Simulation summary

r2SCAN meta-GGA run on Mo3Te2O15 (Cc) finished: modulus of rigidity (G) = 79 GPa, elastic modulus = 173 GPa
r2SCAN meta-GGA run on trigonal ThMg2P2 (P-3m1, #164) finished: modulus of rigidity (G) = 47 GPa, elastic modulus = 119 GPa
r2SCAN+rVV10 run on orthorhombic Cs2CuSbSe4 (Fddd, #70) finished: modulus of rigidity (G) = 6 GPa, elastic modulus = 17 GPa
r2SCAN+U run on tetragonal Rb2V3O8 (P4bm, #100) finished: modulus of rigidity (G) = 22 GPa, elastic modulus = 56 GPa
r2SCAN+rVV10 run on trigonal LiBaMg2MnO4(PO4)2 (P-3, #147) finished: modulus of rigidity (G) = 40 GPa, elastic modulus = 97 GPa
r2SCAN+rVV10 run on tetragonal CuBe2AlTe4 (I-42m, #121) finished: modulus of rigidity (G) = 34 GPa, elastic modulus = 85 GPa
r2SCAN+rVV10 run on α-aluminum oxyhydroxide finished: modulus of rigidity (G) = 124 GPa, elastic modulus = 296 GPa; vs lab value: shear modulus = 117.2 GPa (by Brillouin spectroscopy, on a single crystal)
r2SCAN+U run on rhombohedral Cr3VO6 (R-3, #148) finished: modulus of rigidity (G) = 114 GPa, elastic modulus = 294 GPa
r2SCAN+D4 run on trigonal Pt3Bi4 (P-3m1, #164) finished: modulus of rigidity (G) = 22.8 GPa, elastic modulus = 62.5 GPa
r2SCAN meta-GGA run on orthorhombic Sm2Ge2O7 (samarium pyrogermanate) (Pnma, #62) finished: modulus of rigidity (G) = 52 GPa, elastic modulus = 132 GPa
r2SCAN meta-GGA run on monoclinic ErTi31C31H (C2/m, #12) finished: modulus of rigidity (G) = 185 GPa, elastic modulus = 446 GPa
r2SCAN meta-GGA run on monoclinic ScHf4Ir2Cu3Sn2Ge3 (C2, #5) finished: modulus of rigidity (G) = 69 GPa, elastic modulus = 176 GPa